Calculated properties

BaP2V2 (I4/mmm) by DFT-PBEsol -> magnetic moment 0.00 Bohr magnetons per atom
MnS6Ta3 (P6_322) by r²SCAN+rVV10 -> average volume per atom 18.0 Å3/atom
NaHgVO4 (Cmcm) by DFT-r2SCAN -> rigidity modulus 28 GPa, Young modulus 74 GPa
Cs4NiO5 (P-1) by r²SCAN+U -> E_f -1.19 eV per atom
Mn2Sb2Yb (P-3m1) by r²SCAN+rVV10 -> ρ_calc 6.97 g/cc, energy relative to competing phases -41 meV per atom, atomization energy per atom 3.57 eV per atom, density of states at the Fermi level 0.15 per eV per atom
CsNbSe3 (Cmc2_1) by r²SCAN+rVV10 -> magnetic moment 0.00 Bohr magnetons per atom
Cu2As2O7 (C2/m) by vdW-DF3-opt2 -> average discharge voltage to a 1.5 V cutoff vs. Li metal 2.71 V, lithium storage capacity with a lower cutoff voltage of 1.5 V 551 mAh/g, maximum relative contribution of copper reduction to the capacity 50 %
CrCsCuF6 (Imma) by r²SCAN+rVV10 -> CBM spin splitting 0.00 eV
Cs4K2O6 (Immm) by DFT-r2SCAN -> calculated direct band gap 2.45 eV
PbS4Sc2 (Pnma) by HSEsol -> calculated electronic band gap 2.29 eV
kesterite-type copper manganese tin selenide by DFT-r2SCAN -> bulk elastic modulus 60 GPa
alpha-gallium(III) arsenate by DFT-r2SCAN -> E_f -1.65 eV per atom; vs experimental value: formation enthalpy -240.6 kcal/mol (298 K)
CrCuS3Sr (Cmcm) by DFT-HSE06 -> calculated electronic band gap 0.88 eV
antifluorite dipotassium hexabromorhenate by r²SCAN+rVV10 -> ρ_calc 4.51 g/cc, energy relative to competing phases -69 meV per atom, atomization energy per atom 3.26 eV per atom; vs experimental value: density 4.4 g/cm³ (J1_1 type, X-ray density)
Ba2HfO6W (Fm-3m) by DFT-r2SCAN -> magnetic moment 0.00 Bohr magnetons per atom
LiSiAsTe (Pca21) by r²SCAN+rVV10 -> magnetic moment 0.00 Bohr magnetons per atom
AgCl2Cs (Pa-3) by DFT-r2SCAN -> average volume per atom 38.1 Å3/atom; vs experimental value: AgCl2Cs (Cmcm): volume 29.84 Å³/atom (diffraction)
BaLu2O5Zn (Pnma), compare: mixture by PBEsol against the same mixture -> PBEsol energy relative to the mixture of competing phases 3 meV per atom
PbCl2·2H2O (P1) by r²SCAN+rVV10 -> E_f -1.18 eV per atom
LiN2Ta (Fd-3m) by DFT-r2SCAN -> average volume per atom 10.4 Å3/atom
Br3KV (Imma) by r²SCAN+U+rVV10 -> E_f -1.47 eV per atom
beryllium telluride (BeTe) (F-43m) by DFT-HSE06 -> magnetic moment 0.00 Bohr magnetons per atom
Ag3LiO2 (Ibam) by DFT-r2SCAN -> E_f -0.67 eV per atom
HfMoNb (P4_122) by DFT-PBE -> ρ_calc 10.72 g/cc, atomization energy per atom 6.66 eV per atom, density of states at the Fermi level 0.97 per eV per atom